DFT results

We ran rev-vdW-DF2 on SnNbS2Se2 (space group P3m1) (ε_biax = -1.6% in the (0001) plane) and found that its mean atomic volume is 22.3 A^3/atom.

We ran MACE-MPA-0 (machine-learned potential) on RhPtCd4 (space group I4/mmm) and found that its shear modulus (VRH average) is 35.16 GPa, its aggregate Young's modulus Y (VRH) is 90.92 GPa, its Poisson's ratio (Voigt–Reuss–Hill average) is 0.293, its polycrystalline P-wave velocity is 3.602 km s⁻¹, its S-wave velocity of the polycrystalline material is 1.949 km s⁻¹ and its θD from the mean sound velocity is 229.9 K.

When Au2LiRb (space group P4/mmm) (at a pressure of 2 GPa) is calculated with DFT-PBEsol, the ΔV/V0 is -5.794 %.

We ran DFT (LDA) on IrPtCo2Si4 (space group Pm) (lattice parameters set to Co2PtNiSi4 values) and found that its computed electronic band gap is 0.00 eV.

When ScTaO4 (space group P-1) (+1.5% uniaxial strain along [100]) is calculated with DFT-PBEsol, the lowest optical phonon frequency at Γ (imaginary shown as negative) is 119.6 cm⁻¹, the average high-frequency dielectric constant is 5.456 and the directionally averaged long-wavelength refractive index is 2.336.

Measurements on unstrained AgPt3 (Pm-3m) find a volume of 14.83 Å³/atom (diffraction). When L1₂-ordered AgPt3 (ε_biax = +0.5% in the (110) plane) is calculated with PET-OMat-S (machine-learned potential), the mean atomic volume is 16.1 A^3/atom.

We ran SevenNet-l3i5 (machine-learned potential) on YbNiSb (space group F-43m) (-1.2% biaxial strain in the (001) plane) and found that its strain energy per atom is 2.821 meV per atom and its average of the two in-plane principal stresses (tension taken as positive) is -1.761 GPa.

When Zn4Cu2AuPt (space group Pmmm) is calculated with DFT-PBEsol, the density of electronic states g(E) within roughly 0.2 eV on either side of the Fermi level is 0.268 states/eV per atom.

When α-AlF3 (space group R-3c) (+2.25% shear strain between [1-100] and [11-20]) is calculated with DFT (LDA), the strain energy per atom is 1.264 meV per atom and the shearing stress (τ) is 1.759 GPa.

We ran PET-OMAD-S (machine-learned potential) on GeSiS2Se2 (space group P1) (P1-ordered, unlike-pair fraction 58%) and found that its formation energy from the elements is -0.41 eV per atom.

We ran DFT-PBE on CoCdO3 (space group Pnma) and found that its theoretical density is 7.029 g/cm3, its mean NN distance is 1.983 Å, its length of lattice vector a is 5.293 Å, its lattice constant b is 7.436 Å, its c is 5.266 Å and its d_min(Co–any atom) is 1.923 Å.

In the lab, unstrained Fe0.5Ni0.5 (alloy, Fm-3m) shows a saturation moment per atom of 1.56 μB (single crystal, 300 K, disordered, volume magnetization). We ran revPBE on tetrataenite (FeNi) (+3% [001] uniaxial strain) and found that its magnetization M is 1.67 Bohr magnetons per atom.